With GW (G0W0@PBE), we obtain for trigonal ZnCaO₂ [P3m1] a computed E_gap of 2.8 eV.
Calculations on tetragonal BeLiAs [P4/nmm] (-1% [100] uniaxial strain) with GW (G0W0@PBE) yield a computed E_gap of 1.6 eV.
Calculations on tetragonal Pd₆TaSc [P4/mmm] with LDA yield a computed E_gap of 0.0 eV.
With r2SCANh, we obtain for monoclinic V₂CuCdO₇ [C2] (remark: doubtful: the step to a band edge, which was taken from another method's bands, may not hold here) a computed E_gap of 2.1 eV.
With WC, we obtain for marcasite-type CoAs₂ a computed E_gap of 0.0 eV. Experiment gives CoAs2 (P21/c) a band gap of 0.35 eV (thermal gap, approximate).
Calculations on monoclinic GeCO₄ [P2₁] with HSE06@PBE yield a computed E_gap of 5.5 eV.
With r2SCAN+D3(BJ), we obtain for monoclinic AlGaIn₂P₄ [Cm] a computed E_gap of 1.7 eV. In experiments on Al0.25Ga0.25In0.5P (alloy, F-43m), the band gap is 2.25 eV (disordered alloy, at direct-indirect crossover composition).
Calculations on monoclinic Ti₂HfGeO₈ [Pm] with HSE06 yield a computed E_gap of 4.9 eV.
Calculations on Hg2MgZnS4 [P3m1] (P3m1 order with 20% unlike pairs) with PBE0@PBE yield a computed E_gap of 2.1 eV.
With PBEsol, we obtain for rhombohedral SnAl₂CaO₆ [R32] a computed E_gap of 1.2 eV.
With PBEsol, we obtain for orthorhombic Si₂CGe [Pmm2] (under +6.75% shear between [100] and [001]) a computed E_gap of 0.0 eV.
With HSEsol, we obtain for C54 Al₂Ru a computed E_gap of 0.6 eV. When Al2Ru (Fddd) is measured, the band gap is 0.3 eV (polycrystal, 95% dense, Arrhenius fit of resistivity above 500 K).